Calculated properties

Formula; Space group; Method; Volume [Å^3/atom]; lab value
Cu2Zr3As2Te2; P-3m1, no. 164; DFT (PBEsol); 20.4; -
PtIrSi3; P-3m1, no. 164; DFT (r2SCAN); 15.5; -
ZrCaSr3O6; R-3c, no. 167; DFT (r2SCAN); 15.3; -
alpha-MgPd3; I4/mmm; DFT (r2SCAN); 15.2; -
zirconium silicon telluride; I4/mmm, no. 139; r2SCAN+rVV10; 22.9; ZrSiTe (P4/nmm): volume 21.66 Å³/atom (295 K, diffraction)
GaPdLaCa; Amm2, no. 38; DFT (r2SCAN); 25.9; -
Ga2Ba3O5Br2; I4/mmm, no. 139; r2SCAN+rVV10; 17.9; -
IrAl3O6; R3, no. 146; DFT (r2SCAN); 9.2; -
Cu4La3Ge4; Immm, no. 71; DFT (PBEsol); 19.6; -
Th2Ge; I4/mcm, no. 140; DFT (r2SCAN); 28.0; -
AuCu3-type Pd3Y; -; DFT (r2SCAN); 17.2; volume 16.74 Å³/atom (diffraction)
Eu2LaO4Br; R-3m, no. 166; DFT (r2SCAN); 18.2; -
Ga8Rh7; R-3m, no. 166; DFT (r2SCAN); 14.2; -
rock-salt BaSe; Fm-3m; r2SCAN+rVV10; 36.1; volume 35.94 Å³/atom (diffraction)
MgNd2N2Se; P63/mmc, no. 194; DFT (r2SCAN); 18.3; -
CuSrSi; P63/mmc, no. 194; DFT (r2SCAN); 22.5; -
β-germanium diselenide; P21/c, no. 14; optB86b-vdW; 29.1; -
Ni4Co2Ge3; P63/mcm, no. 193; DFT (r2SCAN); 11.6; -
Na3LiC2O6; C2/m, no. 12; DFT (r2SCAN); 10.4; -
Zn2Ca3Li3P2; R3m, no. 160; DFT (PBE); 20.4; -
NiSmSb; P63/mmc, no. 194; DFT (r2SCAN); 22.0; -
GaIn3Ir4B2; C2, no. 5; DFT (r2SCAN); 15.4; -
BiLiS2; I41/amd, no. 141; r2SCAN+rVV10; 21.3; -
cuprous bromide; P63/mmc, no. 194; r2SCAN+rVV10; 21.3; CuBr (F-43m): volume 23.09 Å³/atom (diffraction)
TcCuO4; I-4, no. 82; r2SCAN+rVV10; 15.0; -
iridium monoboride; P-6m2, no. 187; r2SCAN+rVV10; 10.7; -
Hg4Se3S5O28; P1, no. 1; HSE06+D3; 15.3; -
SnTiRh2; Fm-3m, no. 225; DFT (r2SCAN); 15.7; -
Ba2Ag10S7; P1; DFT (r2SCAN); 21.8; -
SnMgI4; P-3m1, no. 164; r2SCAN+rVV10; 37.3; -
Tl4CsCl5; P4/m, no. 83; r2SCAN+rVV10; 28.7; -
rocksalt indium monotelluride; -; DFT (PBE); 31.1; volume 29.22 Å³/atom (diffraction)